Computed values

Task: estimate the r²SCAN result for Co$_{3}$Cu$_{3}$Al$_{2}$ (space group Fmmm).
Answer: density of states within about 0.2 eV of the Fermi energy 0.490 states/eV per atom, spin polarization ratio near the Fermi energy -35.70 % and highest spin moment of any atom 1.343 Bohr magnetons

Task: estimate the r2SCAN+D4 result for ZnSbBiO (space group P4/nmm) (at 3 GPa).
Answer: density of states within about 0.2 eV of the Fermi energy 0.266 states/eV per atom

Q: What does r²SCAN give for SnGe$_{3}$ (space group P3m1) (+1.5% biaxial strain in the (11-20) plane, other dimensions held)?
A: The density of states within about 0.2 eV of the Fermi energy is 0.050 states/eV per atom, the elastic strain energy is 4.901 meV atom⁻¹ and the mean in-plane stress (negative in compression) is 2.174 GPa.

Task: estimate the LDA result for Zn$_{3}$P$_{2}$ (space group Pn$\bar{3}$m) (at 12 GPa).
Answer: density of states within about 0.2 eV of the Fermi energy 0.129 states/eV per atom

Q: What does GGA-PBEsol give for HfTa3NbC5 (space group I4mm) (-0.75% biaxial strain in the (100) plane)?
A: The density of states within about 0.2 eV of the Fermi energy is 0.305 states/eV per atom, the elastic strain energy is 2.724 meV atom⁻¹ and the mean in-plane stress (negative in compression) is -5.187 GPa.

Task: estimate the GGA-PBE result for RuCo3Si4 (space group R3) (+4.5% biaxial strain in the (10-10) plane, other dimensions held).
Answer: density of states within about 0.2 eV of the Fermi energy 0.484 states/eV per atom, spin polarization ratio near the Fermi energy -58.94 % and highest spin moment of any atom 0.388 Bohr magnetons

Task: estimate the r²SCAN result for TiHf (space group R$\bar{3}$m).
Answer: density of states within about 0.2 eV of the Fermi energy 1.474 states/eV per atom and mean Fermi speed 3.887 10⁵ m/s

Task: estimate the SCAN result for L12 Pd$_{3}$Fe.
Answer: density of states within about 0.2 eV of the Fermi energy 0.603 states/eV per atom, mean Fermi speed 3.682 10⁵ m/s, spin polarization ratio near the Fermi energy -52.41 % and highest spin moment of any atom 3.532 Bohr magnetons
Measurements on Pd3Fe (Pm-3m) find an ordered moment of 3 μB (for Fe, a preliminary value, reduced to 0 K, by neutron diffraction, on an ordered as-cast sample).

Task: estimate the GGA-PBEsol result for Mn$_{2}$PtNi$_{5}$ (space group Pmmm) (+2% uniaxial strain along [100], other dimensions held).
Answer: density of states within about 0.2 eV of the Fermi energy 1.049 states/eV per atom, spin polarization ratio near the Fermi energy 10.49 %, highest spin moment of any atom 3.166 Bohr magnetons, elastic strain energy 3.501 meV atom⁻¹ and uniaxial normal stress (compression negative) 5.741 GPa

Q: What does LDA give for Ga3P2Sb (space group P3m1) (on the lattice of Ga3As2Sb)?
A: The density of states within about 0.2 eV of the Fermi energy is 0.060 states/eV per atom.

Task: estimate the LDA result for Cu6AlSn (space group Pmm2).
Answer: density of states within about 0.2 eV of the Fermi energy 0.274 states/eV per atom

Q: What does WC give for AlWMo2 (space group P2/m)?
A: The density of states within about 0.2 eV of the Fermi energy is 0.692 states/eV per atom and the mean Fermi speed is 4.113 10⁵ m/s.

Task: estimate the rSCAN result for PbCuTiO$_{4}$ (space group I4mm).
Answer: density of states within about 0.2 eV of the Fermi energy 0.133 states/eV per atom

Q: What does LDA give for Pd (space group Fd$\bar{3}$m)?
A: The density of states within about 0.2 eV of the Fermi energy is 1.701 states/eV per atom.

Task: estimate the LDA result for K$_{2}$TaBiS$_{6}$ (space group P4/mmm).
Answer: density of states within about 0.2 eV of the Fermi energy 0.495 states/eV per atom

Task: estimate the GGA-PBEsol result for Fe$_{4}$Co$_{3}$Mn (space group Cmmm).
Answer: density of states within about 0.2 eV of the Fermi energy 0.647 states/eV per atom, spin polarization ratio near the Fermi energy 5.64 % and highest spin moment of any atom 2.636 Bohr magnetons